Calculated properties

Formula, Space group, Case, Theory, Remark, Result, measured
Nb1 S4 V1, "P-6m2, No. 187", -2.4% (0001) biaxial strain, HSEsol, -, computed bandgap 0.00 eV, -
sulvanite-type Cu3NbS4, "P-43m, No. 215", -, PET-OMat-S (machine-learned potential), -, mean atomic volume 21.0 Å³ per atom, "volume 20.80 Å³/atom (294 K, diffraction)"
SnSiO4, P321, -, DFT-PBEsol, -, orientationally averaged effective hole mass (harmonic average) 1.526 mₑ, -
Ge1 N2 Zn1, "R3m, No. 160", at a pressure of 12 GPa, DFT-PBE, without LO-TO splitting, highest Γ-point phonon frequency 787 1/cm, "Ge1 N2 Zn1 (Pna21) at ambient pressure: highest zone-centre phonon 785.9 cm⁻¹ (single crystal, polarized micro-Raman)"
C1 O4 Si1, "I-4, No. 82", -, DFT-PBEsol, doubtful: it includes the strain energy of another functional's geometry, formation energy -1.87 eV atom⁻¹, -
Fe1 Mn2 O8 P2, "P21/c, No. 14", -, DFT-r2SCAN, -, magnetization M 0.00 Bohr magnetons per atom, -
ordered In0.4Al0.6As, "C2, No. 5", "under biaxial strain of +2% in the (001) plane, other dimensions fixed", PBE+D3(BJ), -, orientationally averaged effective hole mass (harmonic average) 0.105 mₑ, -
RuCu4Al10, R-3m, +2.4% biaxial strain in the (0001) plane, AM05, -, electronic density of states near the Fermi level (within about 0.4 eV) 0.347 states/eV per atom, -
Al1 B5 N6, "R3, No. 146", at a pressure of 4 GPa, GFN1-xTB (tight binding), doubtful, me* 2.21 mₑ, -
Au1 Cu6 In1 S4, "R-3, No. 148", -1% (10-10) biaxial strain, DFT-PBEsol, "doubtful: the cells may differ in a second way, such as a distortion that only some of them made, so their differences needn't come from the stated change", E_strain 0.155 meV/atom; mean in-plane stress (negative in compression) -0.300 GPa, -
ordered In0.75Ga0.25S, "P3m1, No. 156", -, MACE-MPA-0+D3(BJ) (machine-learned potential), -, wavenumber of the lowest-lying optical phonon at the Brillouin zone centre (negative if imaginary) 25.82 1/cm, -
Nb2 S5, "I4/mmm, No. 139", -, SevenNet-l3i5 (machine-learned potential), -, wavenumber of the lowest-lying optical phonon at the Brillouin zone centre (negative if imaginary) -93.35 1/cm, -